tantalum indium sulfide TaInS2 in #187 | PBE | volume 21.4 Å³/atom
YLuSc2O6 in R3 | PBEsol | volume 13.2 Å³/atom
In3AsP2 in #9 | r2SCAN | volume 26.6 Å³/atom
Fe-Sn compound Fe3Sn in #225 | PBEsol | volume 12.9 Å³/atom; vs expt.: Fe3Sn (P63/mmc): volume 13.98 Å³/atom (diffraction)
In2AlSbAs2 in P3m1 | PET-OMAD-S (machine-learned potential) | volume 28.4 Å³/atom
ScLaBiFeO6 in #146 | MACE-MPA-0 (machine-learned potential) (remark: not the ground state) | volume 13.4 Å³/atom
titanium tantalum carbide TiTaC in #156 | r2SCAN | volume 13.4 Å³/atom
BiSb3S3Te3 in #8 | rev-vdW-DF2 | volume 29.1 Å³/atom
magnesium zinc sulfide Mg2Zn3S5 in #160 | PBEsol | volume 20.5 Å³/atom
RuAl in R-3m | PBE | volume 13.5 Å³/atom; vs expt.: RuAl (Pm-3m): volume 13.39 Å³/atom (diffraction)
Li2TaNbO6 in R3 | LDA | volume 10.2 Å³/atom
Na4PdPtAs4 in C2/m | PBEsol | volume 22.1 Å³/atom
RuCo3Si8 in Cmmm | MACE-MPA-0 (machine-learned potential) | volume 13.5 Å³/atom
ZnGeN2 in #160 | PBE | volume 12.0 Å³/atom; vs expt.: ZnGeN2 (Pna21): volume 11.40 Å³/atom (diffraction)
Ga2TeSe in #164 | PBE+D3(BJ) | volume 27.1 Å³/atom
Pb4S3O in #6 | rVV10 | volume 26.5 Å³/atom
V2SnGeH2 in Pmm2 | PBE | volume 11.8 Å³/atom
bismuth phosphide BiP in #160 | PET-OMAD-S (machine-learned potential) | volume 24.9 Å³/atom
calcium gold oxide CaAu2O4 in #88 | revPBE | volume 13.8 Å³/atom; vs expt.: volume 12.86 Å³/atom (diffraction)
2H-ZnS | PET-OMAD-S (machine-learned potential) | volume 19.2 Å³/atom; vs expt.: volume 19.81 Å³/atom (diffraction)
Zn2GeSiN4 in Pc | MACE-MPA-0 (machine-learned potential) | volume 11.2 Å³/atom
In2CTe in #8 | revPBE+D3(BJ) | volume 24.5 Å³/atom
niobium carbide NbC in #71 | PBEsol | volume 11.0 Å³/atom; vs expt.: NbC (Fm-3m): volume 11.16 Å³/atom (diffraction)
ferroelectric LiNbO3 | PET-MAD-S 1.6 (machine-learned potential) | volume 10.5 Å³/atom; vs expt.: volume 10.62 Å³/atom (293 K, diffraction)
nickel gallium arsenide Ni2GaAs in #26 | MACE-MPA-0 (machine-learned potential) | volume 13.9 Å³/atom
Mg6S4TeSe in #143 | PET-MAD-S 1.6 (machine-learned potential) | volume 24.9 Å³/atom
lithium copper silver sulfide Li4CuAg3S4 in #121 | PBEsol | volume 16.5 Å³/atom
Mg3ZnSeS3 in #8 | PET-OMAD-S (machine-learned potential) | volume 22.5 Å³/atom
ZrTa4C5 in C2/m | PBEsol | volume 11.2 Å³/atom
cobalt nickel boride CoNiB in #69 | MACE-MPA-0 (machine-learned potential) | volume 8.7 Å³/atom
paraelectric CsH2PO4 | MACE-MPA-0 (machine-learned potential) | volume 15.4 Å³/atom; vs expt.: volume 14.67 Å³/atom (diffraction)
palladium nickel silicide PdNiSi2 in #11 | PBEsol | volume 13.2 Å³/atom